First-principles data

1. Bi₄Sb₂Te₉ (space group Cm): rev-vdW-DF2 volume 34.1 Å³/atom
2. PtI₂Br (space group C2/c), biaxially strained by +2% in the (001) plane: DFT (r2SCAN) volume 34.3 Å³/atom
3. Ca₃CoNb₂O₉ (space group P3̄m1): CHGNet 0.3.0 (machine-learned potential) volume 12.9 Å³/atom
4. LaYH2I4 (space group C2/m): rVV10 volume 28.5 Å³/atom
5. TiC (space group P6₃/mmc): MS-B86bl volume 10.8 Å³/atom; vs lab value: TiC (Fm-3m): volume = 10.13 Å³/atom (diffraction)
6. Ge₂W (space group I4/mmm): PET-MAD-S 1.6 (machine-learned potential) volume 15.0 Å³/atom
7. K₂HfCu₂S₄ (space group C2/m): DFT (PBEsol) volume 19.9 Å³/atom
8. Ti₄SnN₂ (space group Cmcm): DFT (r2SCAN) volume 13.3 Å³/atom
9. Ti₂Mo₂CN (space group Imm2), biaxially strained by -1.5% in the (100) plane: DFT (r2SCAN) volume 12.4 Å³/atom
10. LaBiIn₂O₆ (space group Pmn2₁): DFT (PBEsol) volume 13.8 Å³/atom
11. PbCdSe₂ (space group P3m1): DFT (PBEsol) volume 32.6 Å³/atom
12. MgTe (space group Fm3̄m), +0.5% uniaxial deformation along [001]: CHGNet 0.3.0 (machine-learned potential) volume 26.9 Å³/atom; vs lab value: unstrained MgTe (P63mc): volume = 33.00 Å³/atom (diffraction)
13. La2FeAlO6 (space group C2/m): MACE-MPA-0 (machine-learned potential) volume 11.9 Å³/atom
14. Cd4SSe2Te (space group Pmm2), at 2 GPa: MACE-MPA-0 (machine-learned potential) volume 29.3 Å³/atom
15. CClF3 (space group Cmc21), at 4 GPa: PBEsol+D3(BJ) volume 12.3 Å³/atom
16. Ge₂HfZrO₆ (space group Pm): MACE-MPA-0 (machine-learned potential) volume 14.8 Å³/atom
17. TaNb₂MoCo₈ (space group P3m1), pressurized to 2.5 GPa: DFT (PBEsol) volume 12.0 Å³/atom
18. C₄H₆Cl₁₀Si₄ (space group P1̄): r2SCAN+D3(BJ) volume 18.6 Å³/atom; vs lab value: volume = 18.94 Å³/atom (293 K, diffraction)
19. UPd₂Si₂ (space group I4/mmm), biaxially strained by +1.2% in the (001) plane: MS1 volume 16.6 Å³/atom; vs lab value: unstrained UPd2Si2 (I4/mmm): volume = 17.67 Å³/atom (diffraction)
20. LaFeCN (space group P4/nmm), pressurized to 20 GPa: PET-OMat-S (machine-learned potential) volume 11.1 Å³/atom
21. Sc4IrAu2Zn (space group R-3m): BEEF-vdW volume 19.1 Å³/atom
22. CuAg₂NbS₃Te (space group Cm), Cm configuration, 67% heteroatomic pairs: hybrid DFT (HSE06) volume 27.0 Å³/atom
23. FeGaI6 (space group Cm), at 0.5 GPa: rev-vdW-DF2 volume 39.7 Å³/atom
24. Y₂TaCo₂ (space group Immm), biaxially strained by +3% in the (001) plane: DFT (r2SCAN) volume 19.8 Å³/atom
25. ordered Ga₀.₈Al₀.₂Sb (space group Cm), biaxially strained by -0.8% in the (112̄0) plane: DFT-LDA volume 27.6 Å³/atom
26. Mn2HfMoO8 (space group Cmmm): MACE-MPA-0 (machine-learned potential) volume 12.0 Å³/atom
27. Zr4GaSi (space group I422), at 1.5 GPa: hybrid DFT (HSE06) volume 19.6 Å³/atom
28. MgTlAlTe4 (space group I-4): PET-OMAD-S (machine-learned potential) volume 33.0 Å³/atom
29. YSc₂Al₂N₅ (space group C2/m): DFT (PBEsol) volume 10.8 Å³/atom
30. ordered MgSe₀.₅S₀.₅ (space group Pmc2₁): SevenNet-l3i5+D3(BJ) (machine-learned potential) volume 24.0 Å³/atom
31. Ge₂Bi₂Te₅ (space group Cm), biaxially strained by -0.8% in the (100) plane: hybrid DFT (HSE06) volume 32.6 Å³/atom
32. Sc₃As₂Se (space group P3̄m1), +1.5% uniaxial deformation along [112̄0]: PET-OMat-S (machine-learned potential) volume 20.8 Å³/atom